Calculated properties

With HSE06@PBE, we obtain for HfSi5C6 (space group P3m1) a computed minimum vertical band gap of 2.150 eV.
Calculations on trigonal WNbS3Se (space group P3m1) with rev-vdW-DF2 yield a cell volume per atom of 19.2 Å³ per atom.
With rVV10, we obtain for trigonal VHf3S8 (space group P-3m1) (biaxially strained by +2% in the (0001) plane, cell otherwise fixed) a largest local spin magnetic moment μ_spin of 1.190 μ_B, a strain energy of 8.092 meV atom⁻¹ and a half-trace of the in-plane stress tensor (compression negative) of 2.873 GPa.
Calculations on a 2D form of Bi2Se2Te with MACE-MPA-0+D3(BJ) (machine-learned potential) (remark: without LO-TO splitting) yield a maximum zone-center phonon frequency (no LO-TO splitting) of 198 cm^-1.
Calculations on monoclinic CdCaCl4 (space group P2/m) with PBE+D3(BJ) yield an electron effective mass of 0.49 m0.
With LDA, we obtain for trigonal Al2GaAs3 (space group P3m1) a computed minimum vertical band gap of 1.125 eV.
Calculations on tetragonal Ni6FeMn (space group P4/mmm) with LDA yield an electronic DOS in a window of about ±0.2 eV centered on the Fermi energy of 0.867 states/eV per atom, a degree of spin polarisation around EF of -28.30 % and a largest local spin magnetic moment μ_spin of 3.164 μ_B.
Calculations on trigonal ordered AlP0.5As0.5 (space group P3m1) with PBE yield a cell volume per atom of 22.2 Å³ per atom.
Calculations on GeSiAs2O (space group Cc) (-3.6% biaxial strain in the (100) plane) with PBEsol yield an a of 10.63 Å, a lattice constant b of 6.114 Å, a unit cell dimension c of 5.877 Å, a calculated density of 4.635 g/cc, a mean distance to the closest neighbouring atom of 1.988 Å and a shortest bond length from As to its first coordination sphere of 2.376 Å.
With r2SCAN, we obtain for hexagonal nickel monosilicide (space group P63/mmc) a cell volume per atom of 15.1 Å³ per atom. When NiSi (Pnma) is measured, the volume is 12.09 Å³/atom (diffraction).
With PBEsol, we obtain for monoclinic ordered W0.25Mo0.75Si2 (space group C2/m) ((001) in-plane biaxial strain of -0.8%) a cell volume per atom of 13.2 Å³ per atom.
With SevenNet-0 (machine-learned potential), we obtain for Li3Al2Sb2 (space group C2/m) (remark: doubtful: it relaxed to a cell whose proportions differ from the given one's by over 8%; without LO-TO splitting) a maximum zone-center phonon frequency (no LO-TO splitting) of 385 cm^-1.
With SevenNet-0 (machine-learned potential), we obtain for orthorhombic Sn2CuAu (space group Pmma) (uniaxially strained by -3% along [010]) a cell volume per atom of 21.4 Å³ per atom.
Calculations on hexagonal Co3OsLa2 (space group P63/mmc) with PBE yield a cell volume per atom of 17.2 Å³ per atom.
Calculations on hexagonal Co6BaAs4 (space group P-6m2) with PBE yield a net spin moment of 0.01 μ_B/atom.
Calculations on rhombohedral PbZnAg4La2 (space group R-3m) (lattice fixed to that of La2Ag4ZnGa) with LDA yield an electronic DOS in a window of about ±0.2 eV centered on the Fermi energy of 0.445 states/eV per atom.